Formula	Theory	V/N [Å^3/atom]	experiment
CdI2-type FeBr2	rev-vdW-DF2	24.2	volume 25.63 Å³/atom (293 K, diffraction)